First-principles data

Calculations on PtPb$_3$Se$_3$Te (P4/mmm, No. 123) with PBE (remark: doubtful: it includes the strain energy of another functional's geometry) yield a formation energy of -0.2 eV/atom.
Calculations on Ta$_2$O$_5$ (Cmmm, No. 65) (under biaxial strain of +0.5% in the (001) plane) with PBEsol (remark: doubtful) yield an electron band mass of 0.39 mₑ.
With PBE+D3, we obtain for Al$_{2}$GaInN$_{4}$ (No. 123) (remark: doubtful) a directionally averaged hole effective mass (harmonic mean) of 0.450 mₑ.
When NaBiS2 (alloy, Fm-3m) is measured, the band gap is 1.4 eV (nanostructure, optical absorption). Calculations on NaBiS$_2$ (R$\bar{3}$m, No. 166) ((0001) in-plane biaxial strain of +2.25%, no out-of-plane cell relaxation) with LDA yield a calculated minimum direct band gap of 1.385 eV.
Experimentally, SiC (P63mc) has a band gap of 3.3 eV (2H, 298 K, indirect, approximate). With HSE06@PBE, we obtain for wurtzite SiC a calculated electronic band gap of 3.2 eV.
With PBE, we obtain for InGa$_2$AlO$_6$ (Cm, No. 8) (under biaxial strain of +1.5% in the (100) plane) an a-axis length of 12.55 angstrom, a lattice parameter b of 3.186 angstrom, a length of lattice vector c of 6.051 angstrom, a volumetric mass density of 5.326 g/cm3, a ⟨d$_{NN}$⟩ of 1.882 angstrom and a shortest bond length from In to its first coordination sphere of 2.129 angstrom.
With RPBE, we obtain for Ti$_2$CN (R$\bar{3}$m, No. 166) a near-Fermi-level density of states (DOS, window half-width ≈ 0.2 eV) of 0.326 states/eV per atom and an average Fermi velocity of 6.073 10⁵ m/s.
Calculations on CuAl$_4$ (I4/mmm, No. 139) with EAM (force field) yield an average volume per atom of 16 Å³/atom.
Calculations on CrSe$_2$ (P6$_3$/mmc, No. 194) (under biaxial strain of +1% in the (0001) plane) with rev-vdW-DF2 yield a lowest zone-centre optic mode frequency (negative when imaginary) of 23.65 cm-1.
Calculations on Tl$_2$Ga$_2$SeTe$_3$ (Cmmm, No. 65) with HSE06@PBE yield a calculated electronic band gap of 0.9 eV.
Calculations on Ta$_6$CN$_2$ (P312, No. 149) (under biaxial strain of -1.6% in the (10$\bar{1}$0) plane) with r2SCAN+rVV10 yield a near-Fermi-level density of states (DOS, window half-width ≈ 0.2 eV) of 0.279 states/eV per atom.
Calculations on ordered Sn$_{1.5}$Ge$_{2.5}$C (Imm2, No. 44) (under biaxial strain of -3% in the (001) plane) with PBE yield an E(ε) − E(0) of 15.11 meV per atom and a half-trace of the in-plane stress tensor (compression negative) of -3.341 GPa.